First-principles data

Compound, Space group, Case, Functional, Volume [A^3/atom], lab value
Fe3CoNi8, "P2/m, No. 10", -, MACE-MPA-0 (machine-learned potential), 11.2, -
HgCd2S2Se, "P3m1, No. 156", -, CHGNet 0.3.0 (machine-learned potential), 27.6, -
CdZn3S4, P-43m, -, PBEsol, 20.6, -
Zr4WC5, "R-3m, No. 166", under uniaxial strain of +3% in the [0001] direction, MACE-MPA-0 (machine-learned potential), 12.7, -
LiCu2F5, "Cmcm, No. 63", -, MACE-MPA-0 (machine-learned potential), 12.8, -
Be2YN2Cl, "P-6m2, No. 187", -, PBE, 11.9, -
rock-salt ZrN, "Fm-3m, No. 225", -, PET-OMat-S (machine-learned potential), 12.1, volume 11.99 Å³/atom (diffraction)
KCoGeO4, Pna21, -, PBE+U, 16.4, -